Simulation summary

PBEsol gives InGaAl2Sb4 in Pm, no. 6 (-1.5% uniaxial strain along [001], other dimensions held) (remark: doubtful: the gap is so narrow that the bands may be inverted) an effective mass of electrons of 0.05 mₑ.

In experiments on Ga2O3 (alpha (corundum, rhombohedral), R-3c), the electron mass is 0.316 m_e (film, along c, infrared ellipsometry). optB88-vdW predicts that corundum-type gallium sesquioxide (-1.5% biaxial strain in the (0001) plane) has an effective mass of electrons of 0.24 mₑ.

PBEsol gives InGa2AlO6 in R3, no. 146 (+1.5% uniaxial strain along [1-100]) an effective mass of electrons of 0.24 mₑ.

Experimentally, Si3N4 (amorphous) has an electron mass of 0.5 m_e (film, approximate value). LDA gives β-trisilicon tetranitride (+2.25% biaxial strain in the (0001) plane) (remark: doubtful) an effective mass of electrons of 0.82 mₑ.

PBEsol predicts that PbSO4 (plumbous sulfate) in Pmn21, no. 31 has an effective mass of electrons of 0.77 mₑ.

PBEsol predicts that Y2NBr3 in Ibam, no. 72 has an effective mass of electrons of 1.02 mₑ.

PBE predicts that β-Ge3N4 in P63/m (-1% biaxial strain in the (0001) plane) has an effective mass of electrons of 0.24 mₑ.

PBE predicts that Cs2Ge2Cl3Br3 in P4mm has an effective mass of electrons of 0.13 mₑ.

rVV10 predicts that ottemannite ditin trisulfide (+1% biaxial strain in the (010) plane) (remark: doubtful) has an effective mass of electrons of 0.81 mₑ.

PBE gives Ba3Ti2SnO9 in Amm2, no. 38 an effective mass of electrons of 2.55 mₑ.

WC predicts that ScGaMgO4 in R3m, no. 160 has an effective mass of electrons of 0.41 mₑ.

mBJ gives MgZn2Te3 in Imm2, no. 44 an effective mass of electrons of 0.19 mₑ.

PBE predicts that ordered Sc0.8Ga0.2N in R-3m, no. 166 has an effective mass of electrons of 0.31 mₑ.

PBE predicts that cubic lanthanum aluminium oxide has an effective mass of electrons of 0.56 mₑ.

MS2 gives Ba2Bi2O5 in P21/c an effective mass of electrons of 0.65 mₑ.

LDA+U gives HfZrO4 in Pc an effective mass of electrons of 1.84 mₑ.

GLLB-SC predicts that GaAlAsP in Pm, no. 6 has an effective mass of electrons of 0.32 mₑ.

mBJ gives Mg2HgO3 in P-3m1, no. 164 an effective mass of electrons of 0.40 mₑ.

PBE predicts that MgCdZn2O4 in Cm (+2% biaxial strain in the (001) plane, other dimensions held) has an effective mass of electrons of 0.16 mₑ.

RPBE gives Mg3Zn3SSe5 in P3m1, no. 156 (on the lattice of Cd3Zn3SSe5) an effective mass of electrons of 0.17 mₑ.

PBEsol gives ordered Al0.25Ga0.75P in P-43m, no. 215 an effective mass of electrons of 0.31 mₑ.

PBE gives ordered Ge0.25Si0.75O2 in Cmmm, no. 65 (-0.8% biaxial strain in the (001) plane) an effective mass of electrons of 0.43 mₑ.

r2SCAN gives HfZr3O8 in P-4m2 (+0.8% uniaxial strain along [110]) an effective mass of electrons of 0.89 mₑ.

PW91 gives ordered Hf0.75Zr0.25O2 in I-42m, no. 121 an effective mass of electrons of 0.84 mₑ.

r2SCAN predicts that PbZnO2 in P4/nmm, no. 129 (+2% biaxial strain in the (001) plane) has an effective mass of electrons of 0.29 mₑ.

r2SCAN predicts that Cs2PbSnBr6 in Fm-3m, no. 225 (+0.8% uniaxial strain along [001]) (remark: doubtful: the result may have an error that comes from the set-up or the analysis) has an effective mass of electrons of 0.20 mₑ.

Experiment gives unstrained C (diamond, Fd-3m) an electron mass of 0.386 m_e (single crystal, conductivity, time-resolved cyclotron resonance). PBE predicts that C (carbon) in Fd-3m, no. 227 (-3% biaxial strain in the (001) plane, other dimensions held) has an effective mass of electrons of 0.40 mₑ.

LDA predicts that KYTi2O6 in Amm2, no. 38 has an effective mass of electrons of 1.16 mₑ.

PBEsol+D3(BJ) gives CsAlBrF2 in Imm2, no. 44 an effective mass of electrons of 1.52 mₑ.

PBEsol predicts that InGa3P3As in Cm, no. 8 has an effective mass of electrons of 0.08 mₑ.

PW91 gives Bi2FeAlO6 in R3 (+2% uniaxial strain along [0001]) (remark: doubtful) an effective mass of electrons of 8.42 mₑ.

PBEsol gives Ba2BiTaO6 in R-3, no. 148 (+2% uniaxial strain along [0001], other dimensions held) an effective mass of electrons of 0.48 mₑ.